Calculated properties

Calculations on In3GaPSb3 (space group Amm2) with r2SCAN meta-GGA yield a cell length a of 4.436 Å, a unit cell dimension b of 8.938 Å, a cell length c of 12.61 Å, a ρ of 5.385 g/cm3, a mean distance to the closest neighbouring atom of 2.669 Å and a mean In–neighbor distance (4 nearest neighbors) of 2.762 Å.
Calculations on chromium tantalum carbide (Cr2Ta2C3) (space group C2/m) (+2% biaxial strain in the (010) plane) with r2SCAN meta-GGA yield a cell length a of 10.54 Å, a unit cell dimension b of 2.989 Å, a cell length c of 5.251 Å, a ρ of 10.69 g/cm3, a mean distance to the closest neighbouring atom of 2.040 Å and a shortest bond length from Cr to its first coordination sphere of 1.969 Å.
Calculations on Zn3CdSSeTe2 (space group Cm) with r2SCAN meta-GGA yield a cell length a of 8.453 Å, a unit cell dimension b of 8.392 Å, a cell length c of 7.239 Å, a ρ of 5.359 g/cm3, a mean distance to the closest neighbouring atom of 2.476 Å and an angle β between the conventional lattice vectors a and c of 125.5 deg.
In experiments on Si2N2O (Cmc21), a = 8.891, b = 5.478, c = 4.83 Å (diffraction, on the paper's own axes). In experiments on unstrained Si2N2O (orthorhombic, Cmc21), the density is 2.81 g/cm³ (theoretical density). With r2SCAN meta-GGA, we obtain for Si2N2O (space group Cmc21) (+1.5% biaxial strain in the (001) plane) a cell length a of 9.021 Å, a unit cell dimension b of 5.584 Å, a cell length c of 4.834 Å, a ρ of 2.733 g/cm3, a mean distance to the closest neighbouring atom of 1.671 Å and a shortest bond length from Si to its first coordination sphere of 1.635 Å.
Calculations on magnesium yttrium carbide (MgY3C) (space group Pm-3m) with r2SCAN meta-GGA yield a cell length a of 4.993 Å, a ρ of 4.042 g/cm3, a mean distance to the closest neighbouring atom of 2.703 Å, a shortest bond length from Y to its first coordination sphere of 2.497 Å and a longest center-to-vertex distance in the Y coordination polyhedron of 2.497 Å.
Calculations on rubidium aluminum silicide (RbAlSi) (space group P-6m2) with r2SCAN meta-GGA yield a cell length a of 4.245 Å, a cell length c of 5.839 Å, a ρ of 2.561 g/cm3 and a mean distance to the closest neighbouring atom of 2.904 Å.
With r²SCAN+D3(BJ), we obtain for Pt4SSe7 (space group P3m1) a cell length a of 3.705 Å, a cell length c of 20.91 Å, a ρ of 9.117 g/cm3 and a mean distance to the closest neighbouring atom of 2.495 Å.
With HSE06 hybrid DFT, we obtain for CdMg2SSe2 (space group Imm2) a cell length a of 4.197 Å, a unit cell dimension b of 12.55 Å, a cell length c of 5.916 Å, a ρ of 3.743 g/cm3, a mean distance to the closest neighbouring atom of 2.509 Å and a mean Mg–neighbor distance (4 nearest neighbors) of 2.543 Å.
With HSE06 hybrid DFT, we obtain for Ga4BAs5 (space group I-4m2) a cell length a of 3.868 Å, a cell length c of 27.93 Å, a ρ of 5.281 g/cm3 and a mean distance to the closest neighbouring atom of 2.367 Å.
With r2SCAN meta-GGA, we obtain for Mg2SSe (space group R-3m) (-0.5% biaxial strain in the (0001) plane) a cell length a of 3.749 Å, a cell length c of 18.51 Å, a ρ of 3.529 g/cm3, a mean distance to the closest neighbouring atom of 2.642 Å, a shortest bond length from Mg to its first coordination sphere of 2.624 Å and a longest center-to-vertex distance in the Mg coordination polyhedron of 2.693 Å.
Calculations on Cs2Cd2SPo2 (space group C2/m) with HSE06 hybrid DFT yield a cell length a of 15.05 Å, a unit cell dimension b of 4.780 Å, a cell length c of 9.216 Å, a ρ of 5.545 g/cm3, a mean distance to the closest neighbouring atom of 2.905 Å and an angle β between the conventional lattice vectors a and c of 121.8 deg.
Calculations on Cu2In4SbPTe4 (space group C222) with r2SCAN meta-GGA yield a cell length a of 6.247 Å, a unit cell dimension b of 18.64 Å, a cell length c of 6.243 Å, a ρ of 5.708 g/cm3 and a mean distance to the closest neighbouring atom of 2.605 Å.